Calculated properties

Task: estimate the PET-MAD-S 1.6 (machine-learned potential) result for Cd4STe3 (space group I-42m).
Answer: formation energy -0.63 eV/atom

Q: What does TM give for nickel monoboride (space group Cmcm)?
A: The formation energy is -0.32 eV/atom.
In the lab, it shows a formation enthalpy of -46 kJ/mol (quoted from thermochemical reference data).

Q: What does BLYP give for Zr3Nb2TiN6 (space group P3m1) (remark: doubtful: it includes the strain energy of another functional's geometry)?
A: The formation energy is -1.61 eV/atom.

Q: What does PBEsol give for Ba2Au2Ag2Sn3Ge (space group C2)?
A: The formation energy is -0.52 eV/atom.

Q: What does MACE-MPA-0 (machine-learned potential) give for Sr2HfS4 (space group I4/mmm)?
A: The formation energy is -1.84 eV/atom.

Task: estimate the HSE06 result for Zr2Ir3In2 (space group R-3m).
Answer: formation energy -0.80 eV/atom

Q: What does BEEF-vdW give for Al4AsSb3 (space group P3m1)?
A: The formation energy is -0.20 eV/atom.

Task: estimate the r²SCAN result for V3B2 (space group P4/mbm).
Answer: formation energy -0.80 eV/atom
Measurements on V3B2 (P4/mbm) find a formation enthalpy of -303.76 kJ/mol (298 K).